Formula, Symmetry, System, Method, Result, observed
orthorhombic silver antimonide (Ag3Sb), Pmmn, -, PBE, lattice parameter a 4.901 Å; b-axis length 6.033 Å; c lattice constant 5.386 Å; volumetric mass density 9.288 g/cm3; average nearest-neighbor distance 2.981 Å; shortest interatomic distance 2.962 Å, "a = 4.85, b = 5.99, c = 5.24 Å (diffraction, on the paper's own axes); Ag3Sb (dyscrasite): density = 9.74 g/cm³ (given as specific gravity)"
MgHg2STe2, P3m1, "Ga substituting for Mg, 1 in 4", r2SCAN, lattice parameter a 4.497 Å; c lattice constant 10.81 Å; mean separation between the doped site and its nearest neighbour (NN) 2.281 Å; change in average atomic volume 0.335 %, -
tetragonal intermetallic Co3Pt2Cu3, P-4m2, -, PBE, lattice parameter a 3.704 Å; c lattice constant 7.370 Å, -
Mo3B, Cmcm, "O substituting for B, 1 in 6", PBE, lattice parameter a 3.110 Å; b-axis length 9.434 Å; c lattice constant 7.300 Å; mean dopant–neighbour distance over the 8 closest atoms 2.501 Å; change in average atomic volume 0.939 %, -
SnSi4Ge5, Cm, "Al substituting for Si (site 4 of 4), 1 in 12", PBEsol, lattice parameter a 6.930 Å; b-axis length 4.001 Å; c lattice constant 16.66 Å; mean dopant–neighbour distance over the 4 closest atoms 2.473 Å; change in average atomic volume 0.593 %, -
trigonal gallium aluminum phosphide (Ga2AlP3), P3m1, -, PBEsol, lattice parameter a 3.854 Å; c lattice constant 18.87 Å, -
trigonal niobium tungsten selenide (NbWSe4), P-3m1, -, r2SCAN+rVV10, lattice parameter a 3.383 Å; c lattice constant 26.06 Å, -
tetragonal Si2CGe, P-4m2, "Al incorporated on the Si sublattice (next to 4 C), 6.25% Al-doped", r2SCAN, lattice parameter a 3.471 Å; c lattice constant 10.04 Å; mean dopant–neighbour distance over the 4 closest atoms 2.088 Å; change in average atomic volume 0.319 %, -
delta-gallium selenide, -, -, r2SCAN+D3(BJ), lattice parameter a 3.754 Å; c lattice constant 32.09 Å; volumetric mass density 5.043 g/cm3; average nearest-neighbor distance 2.444 Å; mean interlayer spacing ⟨d⟩ 8.021 Å, "a = 3.755, c = 31.99 Å (4-layer polytype, crystal structure determination); GaSe (phase not stated): density = 5.03 g/cm³ (298 K)"
monoclinic platinum palladium silicide (Pt3PdSi4), Pm, "Sb incorporated on the Si sublattice (site 3 of 4), 1 out of 16", PBEsol, lattice parameter a 5.618 Å; b-axis length 3.613 Å; c lattice constant 5.971 Å; mean dopant–neighbour distance over the 8 closest atoms 2.741 Å; change in average atomic volume 2.370 %, -
orthorhombic ordered Sn0.25Ge0.75, Pmn21, -, r2SCAN, lattice parameter a 4.165 Å; b-axis length 13.68 Å; c lattice constant 7.219 Å, -
WC-type vanadium nitride, -, "C incorporated on the N sublattice, 12.5% C-doped", PBE, lattice parameter a 2.751 Å; c lattice constant 2.646 Å; mean dopant–neighbour distance over the 6 closest atoms 2.067 Å; change in average atomic volume 0.855 %, -
tetragonal calcium cobalt phosphide (CaCo2P2), I4/mmm, -, PBEsol, lattice parameter a 3.800 Å; c lattice constant 9.423 Å; volumetric mass density 5.368 g/cm3; average nearest-neighbor distance 2.360 Å; shortest interatomic distance 2.212 Å, "a = 3.851, c = 9.555 Å (2 K, neutron powder diffraction)"
B20 nickel monosilicide, P213, "Al incorporated on the Ni sublattice, 6.25% Al-doped", PBE, lattice parameter a 4.556 Å; mean dopant–neighbour distance over the 7 closest atoms 2.554 Å; change in average atomic volume 2.506 %, -
Nb2SC MAX phase, P63/mmc, "B substituting for C, 1 in 8", PBEsol, lattice parameter a 3.271 Å; c lattice constant 11.57 Å; mean dopant–neighbour distance over the 6 closest atoms 2.240 Å; change in average atomic volume 0.435 %, -
trigonal GeSi14C, P3m1, -, PBEsol, lattice parameter a 3.754 Å; c lattice constant 24.94 Å, -
monoclinic ordered W0.5Mo0.5SSe, Pm, "vanadium incorporated on the Mo sublattice (site 2 of 2), 1 out of 4", PBE+D3(BJ), lattice parameter a 5.565 Å; b-axis length 3.218 Å; c lattice constant 12.32 Å; mean dopant–neighbour distance over the 6 closest atoms 2.414 Å; change in average atomic volume -1.037 %, -
monoclinic hafnium tetrachloride (HfCl4), P2/c, -, PBE+D3(BJ), lattice parameter a 6.311 Å; b-axis length 7.376 Å; c lattice constant 6.186 Å; volumetric mass density 3.899 g/cm3; average nearest-neighbor distance 2.385 Å; lattice parameter β (conventional cell) 108.7 deg, "a = 6.327, b = 7.377, c = 6.2 Å (diffraction, on the paper's own axes), density = 3.9 g/cm³"
hcp cadmium, -, "Ga at a substitutional site, 1 out of 36", PBEsol, lattice parameter a 2.912 Å; c lattice constant 5.719 Å; mean dopant–neighbour distance over the 12 closest atoms 3.105 Å; change in average atomic volume -0.046 %, -
tetragonal ordered HfSn0.5Si0.5O4, I-4m2, "Al incorporated on the Si sublattice, 1 out of 4", PBEsol, lattice parameter a 6.657 Å; c lattice constant 6.458 Å; mean dopant–neighbour distance over the 4 closest atoms 1.750 Å; change in average atomic volume 0.814 %, -
monoclinic ordered Ta0.5Nb0.5Al3, C2/m, -, PBEsol, lattice parameter a 9.353 Å; b-axis length 3.827 Å; c lattice constant 7.653 Å, -
InAl2GaO6, R3, "Si substituting for Al (site 1 of 2), 25% Si", PBE, lattice parameter a 5.097 Å; c lattice constant 13.31 Å; mean dopant–neighbour distance over the 6 closest atoms 1.851 Å; change in average atomic volume -0.174 %, -
rhombohedral cesium iodate (CsIO3), R3m, -, r2SCAN, lattice parameter a 6.632 Å; c lattice constant 8.117 Å, "a = 6.605, c = 8.087 Å (296 K, diffraction)"
rhombohedral lutetium sulfide (Lu2S3), R-3c, -, r2SCAN, lattice parameter a 6.726 Å; c lattice constant 18.21 Å; volumetric mass density 6.229 g/cm3; average nearest-neighbor distance 2.651 Å; shortest interatomic distance 2.651 Å, "a = 6.722, c = 18.16 Å (ε, Al2O3 structure), density = 6.26 g/cm³ (corundum)"